Simulation summary

trigonal SnPb₅C₄Ge₂ (space group P3m1), pressurized to 2 GPa by LAK -> density of states N(E) averaged over approximately EF ± 0.4 eV 0.212 states/eV per atom
MgCdS2 (space group I-42d) by SevenNet-l3i5+D3(BJ) (machine-learned potential) -> cell volume per atom 23.6 Å3/atom
monoclinic ordered Sn₀.₁Ge₀.₁Si₀.₈C (space group Pm) by DFT-PBEsol -> cell volume per atom 11.0 Å3/atom
cubic Ca₂TiBiO₆ (space group Fm3̄m) by DFT-PBEsol -> formation enthalpy -2.30 eV per atom
tetragonal ordered Ge₀.₁Si₀.₉ (space group I4̄m2) by optB88-vdW -> hole effective mass (harmonic mean over directions) 0.215 mₑ
SbMoN (space group P4/nmm) by DFT-r2SCAN -> density of states N(E) averaged over approximately EF ± 0.2 eV 0.261 states/eV per atom
Nb8AsP7 (space group C2), +3% shear strain between [100] and [010] by DFT-PBE -> strain energy 4.529 meV/atom, shear stress component 3.037 GPa
ordered SbOCl₀.₅Br₀.₅, 2D sheet by DFT (LDA) -> electron affinity χ 5.45 eV
tetragonal CSi₉ (space group I4̄), shear strain of +1.5% between the [100] and [001] directions by HSE03 -> calculated Eg^dir 1.541 eV
monoclinic BaZrSb₆ (space group C2/m), -2.4% biaxial strain parallel to (001) by DFT-PBE -> unit-cell edge length a 14.90 Å, lattice constant b 4.202 Å, unit-cell parameter c 9.726 Å, density 6.279 g/cc, average distance from each atom to its closest neighbor 2.979 Å, distance from antimony to the closest atom in its first coordination shell 2.880 Å
rhombohedral Sn₂S₃O₁₂ (space group R3̄), -2% biaxial strain parallel to (0001) by rev-vdW-DF2 (remark: doubtful) -> electron effective mass m* 2.89 mₑ
SnGeN2 (space group Ima2), +3% biaxial strain in the (010) plane, other dimensions held by DFT-PBEsol -> calculated bandgap energy 0.80 eV
orthorhombic ordered Ge₀.₁₂₅Si₀.₈₇₅ (space group Amm2) by PET-OMat-S (machine-learned potential) -> shear modulus (VRH average) 58.45 GPa, aggregate Young's modulus Y (VRH) 142.3 GPa, Hill-averaged Poisson ratio 0.217, empirically estimated Vickers hardness 8.826 GPa, polycrystalline P-wave velocity 7.753 km s⁻¹, polycrystalline transverse sound velocity 4.661 km s⁻¹
AgBiCl4, sheet by DFT (LDA) -> ionization potential (IP) 6.20 eV
Pt3NiSi4 (space group Pmc21), -1.5% biaxial strain in the (001) plane by DFT-PBE -> density of states N(E) averaged over approximately EF ± 0.4 eV 0.268 states/eV per atom, mean biaxial stress (tension positive) -4.389 GPa
monoclinic Si₃CGe₂ (space group Cm) by DFT-r2SCAN -> density of states N(E) averaged over approximately EF ± 0.4 eV 0.090 states/eV per atom
V2W5N7 (space group Amm2), +4.5% shear strain between [010] and [001] by PET-MAD-S 1.6 (machine-learned potential) -> strain energy 9.615 meV/atom, shear stress component 7.244 GPa
rhombohedral Cu₂Ti₃TeP₆O₂₄ (space group R3), -1.5% biaxial strain parallel to (0001) by DFT-r2SCAN -> cell volume per atom 12.5 Å3/atom
MoSSe (space group P-3m1) by DFT-HSE06 -> calculated bandgap energy 1.12 eV; vs measured: MoSSe (P3m1): optical gap 1.78 eV (film, 1 layer, 0 K, photoluminescence of the neutral exciton)
CuGaS2 (space group P3m1), -4.5% biaxial strain in the (0001) plane by DFT-PBE -> εzz (z normal to the (0001) plane) 2.844 %
monoclinic ordered InP₀.₅As₀.₅ (space group Cm) by DFT-PBE -> distance from phosphorus to the closest atom in its first coordination shell 2.582 Å, longest P–X distance (X = first-shell neighbor) 2.616 Å
hexagonal WSSe (space group P6̄m2) by r2SCAN+D3(BJ)-ATM -> shear modulus (VRH average) 38.99 GPa, aggregate Young's modulus Y (VRH) 94.18 GPa, elastic stiffness constant C11 227.4 GPa, elastic stiffness constant C12 49.56 GPa, elastic stiffness constant C13 9.22 GPa
YSc2InN4 (space group I4/mmm) by PET-OMAD-S (machine-learned potential) -> energy difference ΔE with respect to the I4̄m2 ordered configuration 19.37 meV/atom
NbWS₂Se₂, 2D sheet, strained -0.75% along both in-plane axes by GFN1-xTB (tight binding) -> density of states N(E) averaged over approximately EF ± 0.2 eV 0.721 states/eV per atom, strain energy 0.851 meV/atom, mean in-plane 2D stress (positive = tensile) -0.722 N/m